PET-MAD-S 1.6 (machine-learned potential) gives clausthalite (lead selenide) an energy of formation of -0.7 eV/atom. Measurements on PbSe (Fm-3m) find a formation enthalpy of -102.9 kJ/mol (298 K). LDA predicts that a free-standing 2D crystal of 1T-niobium diselenide (P-3m1) (number of layers: 3) has a density of states within about 0.2 eV of the Fermi level of 0.556 states/eV per atom. CHGNet 0.3.0 (machine-learned potential) gives the (001) manganese surface (P4132) (7.4 Å slab) a surface energy of 2.0 J/m2. r²SCAN predicts that ordered AlP0.5Sb0.5 (Pm) has a volume of 25 Å³/atom. GGA-PBEsol gives Sr2PbO4-type cadmium stannate a calculated smallest direct gap of 0.486 eV. HSE06@PBE predicts that a neutral I vacancy (site 2 of 2) in TaCl2I2 (Immm) (30-atom cell) (remark: doubtful) has a calculated widest gap near the Fermi level of 0.963 eV. GGA-PBEsol gives the (001) gamma-NOTa surface (19.2 Å slab) an ionization energy of 6.1 eV. revPBE gives tungsten carbide (F-43m) a volume of 13 Å³/atom. When WC (P-6m2) is measured, the volume is 10.38 Å³/atom (diffraction). r2SCAN+D3(BJ) gives a free-standing 2D crystal of tolbachite (copper(II) chloride) (C2/m) (layer number N = 1) (remark: doubtful: the reference from which the result counts may be unsound) a cleavage energy of -0.1 J/m2. GGA-PBEsol predicts that Fe incorporated on the Ni sublattice (Fe(Ni)) in BaNiS2 (P4/nmm) (x_Fe = 25%) (remark: doubtful) has a lattice constant a of 4.360 Å, a lattice constant c of 8.787 Å, a mean distance from the doped site to its 5 nearest neighbours of 2.288 Å and a change in volume per atom of 0.788 %. GGA-PBEsol predicts that P incorporated on the N sublattice (P(N)) (site 3 of 4) in Hf8N5 (P-4m2) (site fraction 1/10) has a substitution energy of 3.3 eV. WC gives the (001) Al2Co surface (I4/mmm) (12.4 Å slab) (remark: doubtful: it includes the strain energy of another functional's geometry) a surface energy of 1.8 J/m2. vdW-DF-cx gives the (100) surface of HfTiO4 (Pmn21) (3.9 Å film) an electron affinity of 3.4 eV. GGA-PBE predicts that the (110) surface of Rb2KCrF6 (Fm-3m) (12.7 Å film) has a net moment of 0.3 μB/atom. GGA-PBE predicts that neutral antisite Cd on the Mg sublattice (Cd(Mg)) (site 2 of 2) in ordered Mg0.4Cd0.2Zn0.4O (R3m) (30-atom supercell) has a mean outward shift of the defect site's first shell of neighbours of 0.198 Å and a largest shift of a host atom of 0.199 Å. SevenNet-l3i5 (machine-learned potential) predicts that HgZnSe2 (R3m) has an energy of formation of -0.4 eV/atom. r²SCAN gives AlNbO8Zr2 (I-4) a volume of 11 Å³/atom. GGA-PBEsol predicts that KSbO3 (R-3) (remark: doubtful: it includes the strain energy of another functional's geometry) has an energy of formation of -1.7 eV/atom. LDA gives GaMnPt (P63/mmc) a lattice constant a of 4.257 Å and a lattice constant c of 5.247 Å. When it is measured, a = 4.328, c = 5.576 Å (diffraction). optB88-vdW gives the (100) surface of Co2Al5 (C2/m) (12.6 Å film) a density of states within about 0.2 eV of the Fermi level of 0.467 states/eV per atom. HSE predicts that the (001) MoSi6W2 surface (C222) (6.6 Å slab) has a work function of 4.4 eV. LDA predicts that the (100) Au2Y3 surface (P4/mbm) (12.1 Å slab) has a work function of 3.7 eV. GGA-PBEsol predicts that a (110) film of Zr2PdZn (about 10 Å thick) has a lattice constant a of 4.754 Å, a lattice constant b of 6.341 Å, a mean distance to the nearest neighbour of 2.806 Å and a height between the outermost atoms of 7.705 Å. GGA-PBEsol predicts that the (010) Si2TaY surface (Pmc21) (10.6 Å slab) has a density of states within about 0.2 eV of the Fermi level of 0.588 states/eV per atom. PET-OMat-S+D3(BJ) (machine-learned potential) gives a neutral vacant Cd site (Va(Cd)) in cadmium diarsenide (I4122) (24-atom cell, Cd-rich growth conditions) a defect formation energy of 1.2 eV. LDA predicts that stishovite (SiO2) (P42/mnm) (remark: doubtful: it includes the strain energy of another functional's geometry) has an energy of formation of -3.1 eV/atom. Experiment gives it a formation enthalpy of -874.4 kJ/mol (stishovite, 298 K). GGA-PBE predicts that the (0001) hexagonal lanthanum chloride surface (4.4 Å slab) has a mean distance to the nearest neighbour of 2.810 Å, a distance between the film's outermost nuclei of 3.094 Å and a shortest distance between two atoms of 2.810 Å. GGA-PBEsol gives O6PbSrTi2 (P4mm) a mean electronic relative permittivity of 6.812 and a long-wavelength refractive index (mean over directions) of 2.610. When Pb0.5Sr0.5TiO3 (alloy) is measured, the refractive index is 2.27 (film, at 532 nm). LDA predicts that the (11-20) hexagonal magnesium diboride surface (9.1 Å slab) has a work function of 4.7 eV. GGA-PBEsol predicts that the (0001) alpha-aluminum oxide surface (4.4 Å slab) has an ionization energy of 5.7 eV. PET-OMat-S (machine-learned potential) predicts that the (010) surface of CoPtCu5 (Cm) (6.5 Å film) has a surface energy of 1.7 J/m2. GGA-PBEsol predicts that CGeSi14 (P3m1) has a density of states within about 0.4 eV of the Fermi level of 0.075 states/eV per atom.